## monoclinic Ti$_2$WHfO$_8$ (Cm, monoclinic), +1.5% uniaxial deformation along [010]
r²SCAN results
lattice parameter a: 12.16 Å
b: 3.992 Å
lattice constant c: 6.627 Å
crystallographic density D$_x$: 6.297 g/cm^3
avg. NN distance r$_{NN}$: 1.906 Å
d$_{min}$(O–first shell): 1.754 Å

## trigonal Zn$_2$HgCdS$_4$ (P3m1, trigonal)
r²SCAN results
lattice parameter a: 3.966 Å
lattice constant c: 13.24 Å
crystallographic density D$_x$: 5.266 g/cm^3
avg. NN distance r$_{NN}$: 2.408 Å
d$_{min}$(Zn–first shell): 2.322 Å
maximum distance from Zn to its first-shell neighbors: 2.398 Å

## trigonal MoZrHf$_2$N$_4$ (P3m1, trigonal), +0.8% uniaxial deformation along [11-20]
GGA-PBEsol results
lattice parameter a: 3.045 Å
lattice constant c: 11.33 Å
crystallographic density D$_x$: 10.90 g/cm^3
avg. NN distance r$_{NN}$: 2.234 Å
d$_{min}$(N–first shell): 2.203 Å
maximum distance from N to its first-shell neighbors: 2.334 Å

## thortveitite (Sc2Si2O7) (C2/m), -2% biaxial strain in the (001) plane
GGA-PBEsol results
lattice parameter a: 6.357 Å
b: 8.332 Å
lattice constant c: 4.786 Å
crystallographic density D$_x$: 3.456 g/cm^3
avg. NN distance r$_{NN}$: 1.708 Å
d$_{min}$(Sc–first shell): 2.054 Å
expt.: Sc2Si2O7 (C2/m): a = 6.505, b = 8.501, c = 4.68 Å (295 K, powder X-ray diffraction, on the paper's own axes); unstrained Sc2Si2O7 (C2/m): density 3.39 g/cm³

## hexagonal-diamond Ge, +0.5% uniaxial deformation along [11-20]
GGA-PBEsol results
lattice parameter a: 4.007 Å
lattice constant c: 6.601 Å
crystallographic density D$_x$: 5.238 g/cm^3
avg. NN distance r$_{NN}$: 2.458 Å
d$_{min}$(Ge–first shell): 2.458 Å
maximum distance from Ge to its first-shell neighbors: 2.473 Å
expt.: Ge (P63/mmc): a = 3.986, c = 6.577 Å (nanostructure, synchrotron X-ray diffraction); unstrained Ge (α, Fd-3m): density 5.32 g/cm³

## rhombohedral Zr$_2$CN (R-3m, rhombohedral), -2.25% uniaxial deformation along [11-20]
GGA-PBEsol results
lattice parameter a: 3.257 Å
lattice constant c: 16.09 Å
crystallographic density D$_x$: 7.126 g/cm^3
avg. NN distance r$_{NN}$: 2.288 Å
d$_{min}$(Zr–first shell): 2.286 Å
maximum distance from Zr to its first-shell neighbors: 2.325 Å

## trigonal ReMoTe$_4$ (P-3m1, trigonal)
PBE+D3(BJ) results
lattice parameter a: 3.528 Å
lattice constant c: 26.76 Å
crystallographic density D$_x$: 9.124 g/cm^3
avg. NN distance r$_{NN}$: 2.699 Å

## In2GaAlO6 (No. 8), +0.5% isotropic strain within the (100) plane
GGA-PBE results
lattice parameter a: 12.57 Å
b: 3.254 Å
lattice constant c: 6.060 Å
crystallographic density D$_x$: 5.720 g/cm^3
avg. NN distance r$_{NN}$: 1.932 Å
d$_{min}$(Ga–first shell): 1.939 Å

## rhombohedral Fe$_2$BiLaO$_6$ (R3, rhombohedral)
GGA-PBE results
lattice parameter a: 5.618 Å
lattice constant c: 13.79 Å
crystallographic density D$_x$: 7.344 g/cm^3
avg. NN distance r$_{NN}$: 2.047 Å
d$_{min}$(Fe–first shell): 1.939 Å
maximum distance from Fe to its first-shell neighbors: 2.155 Å

## orthorhombic AlGaInSb$_3$ (Imm2, orthorhombic)
GGA-PBEsol results
lattice parameter a: 4.434 Å
b: 4.442 Å
lattice constant c: 18.70 Å
crystallographic density D$_x$: 5.202 g/cm^3
avg. NN distance r$_{NN}$: 2.690 Å
d$_{min}$(Ga–first shell): 2.664 Å

## monoclinic WHfO$_5$ (Cm, monoclinic)
GGA-PBEsol results
lattice parameter a: 13.21 Å
b: 3.835 Å
lattice constant c: 3.904 Å
crystallographic density D$_x$: 7.430 g/cm^3
avg. NN distance r$_{NN}$: 1.891 Å
angle between the a and c axes of the conventional cell: 90.34 °

## orthorhombic Co$_2$RuSi$_6$ (Immm, orthorhombic), under 2.5 GPa
GGA-PBEsol results
lattice parameter a: 3.762 Å
b: 5.575 Å
lattice constant c: 11.22 Å
crystallographic density D$_x$: 5.470 g/cm^3
avg. NN distance r$_{NN}$: 2.309 Å
d$_{min}$(Ru–first shell): 2.418 Å